Calculated properties

With PBEsol, we obtain for Ga₂AlBi₃ (I4̄m2) a cell volume per atom of 31.8 Å^3/atom.
Calculations on Hf₅CN₄ (I4/m) with PBE yield a cell volume per atom of 11.8 Å^3/atom.
Calculations on NbWS₂Se₂ (Cm) with optB88-vdW yield a cell volume per atom of 20.5 Å^3/atom.
Calculations on InAl₂As₃ (I4̄m2) with PET-OMat-S (machine-learned potential) yield a cell volume per atom of 25.4 Å^3/atom.
Calculations on La₂ScTiO₆ (I4/m) with MACE-MPA-0 (machine-learned potential) yield a cell volume per atom of 12.8 Å^3/atom.
With PBEsol, we obtain for ordered Sn₀.₂₅Si₀.₇₅ (C2/m) a cell volume per atom of 23.1 Å^3/atom.
With LDA, we obtain for AlSiGeTaO₈ (I4̄m2) a cell volume per atom of 9.9 Å^3/atom.
Calculations on FeAg₃ (Pm3̄m) with PBE (remark: not the ground state) yield a cell volume per atom of 16.8 Å^3/atom.
Calculations on ordered In₀.₅Al₀.₅P (P3m1) with PBEsol yield a cell volume per atom of 22.8 Å^3/atom.
Calculations on Hf₈C₅N (C222) with PET-OMat-S (machine-learned potential) yield a cell volume per atom of 14.1 Å^3/atom.
Calculations on IrNiGaBi (Pmn2₁) with PBEsol yield a cell volume per atom of 17.6 Å^3/atom.
With PBEsol, we obtain for Ca₆SnGeO₂ (Fm3̄m) a cell volume per atom of 21.2 Å^3/atom.
With MACE-MPA-0 (machine-learned potential), we obtain for In₂AlGaO₆ (Cm) a cell volume per atom of 12.5 Å^3/atom.
With PBE+D3(BJ), we obtain for BiSb₃SeS₂Te₃ (Cm) a cell volume per atom of 28.3 Å^3/atom.
With r2SCAN+D3(BJ), we obtain for ordered AlAs₀.₅Sb₀.₅ (P4̄m2) a cell volume per atom of 25.7 Å^3/atom.
Calculations on WMoSe₃Te (P2/m) with MACE-MPA-0+D3(BJ) (machine-learned potential) yield a cell volume per atom of 21.7 Å^3/atom.
With SevenNet-0 (machine-learned potential), we obtain for Zn₂Al₅ (C2/m) a cell volume per atom of 16.2 Å^3/atom.
With Vashishta (force field), we obtain for α-cristobalite silica a cell volume per atom of 13.5 Å^3/atom. In the lab, it shows a volume of 14.35 Å³/atom (diffraction).
With PBEsol, we obtain for CrB4 (Pnnm) a cell volume per atom of 7.2 Å^3/atom. When CrB4 (Immm) is measured, the volume is 7.45 Å³/atom (diffraction).
With PBEsol, we obtain for Ge3Si5C4 (Pm) a cell volume per atom of 13.7 Å^3/atom.
Calculations on T′-phase lanthanum cuprate with MACE-MPA-0 (machine-learned potential) yield a cell volume per atom of 14.7 Å^3/atom. In the lab, La2CuO4 (Cmce) shows a volume of 13.63 Å³/atom (diffraction).
With r2SCAN, we obtain for Zr₂Fe (I4/mcm) a cell volume per atom of 18.6 Å^3/atom. Experiment gives it a volume of 19.01 Å³/atom (diffraction).
With PBEsol, we obtain for K₂Ag₂SiGeO₆ (C2) a cell volume per atom of 14.7 Å^3/atom.
Calculations on In2GaPSb2 (Imm2) with PBE yield a cell volume per atom of 30.7 Å^3/atom.
With MACE-MPA-0 (machine-learned potential), we obtain for MgAl5 (C2/m) a cell volume per atom of 17.3 Å^3/atom.
Calculations on B4 zinc oxide with PBEsol yield a cell volume per atom of 11.9 Å^3/atom. Experimentally, ZnO (P63mc) has a volume of 11.90 Å³/atom (293 K, diffraction).
Calculations on ordered Al₀.₅In₀.₅N (Cm) with PET-OMat-S (machine-learned potential) yield a cell volume per atom of 13.1 Å^3/atom.
With LDA, we obtain for Sr2HfTiO6 (I4/m) a cell volume per atom of 12.3 Å^3/atom.
With SevenNet-0 (machine-learned potential), we obtain for platinum disulfide (Pnnm) (remark: doubtful: it relaxed to a cell whose proportions differ from the given one's by over 8%) a cell volume per atom of 17.6 Å^3/atom. In experiments on PtS2 (P-3m1), the volume is 18.26 Å³/atom (diffraction).
With PET-OMat-S (machine-learned potential), we obtain for nickel(II) sulfide (Fm3̄m) a cell volume per atom of 13.2 Å^3/atom. Experimentally, NiS (R3m) has a volume of 14.02 Å³/atom (diffraction).
Calculations on fcc copper with rSCAN yield a cell volume per atom of 11.5 Å^3/atom. Experimentally, it has a volume of 11.50 Å³/atom (diffraction).
With PBE, we obtain for fluorite-type nickel disilicide a cell volume per atom of 13.4 Å^3/atom. As measured, it has a volume of 13.17 Å³/atom (diffraction).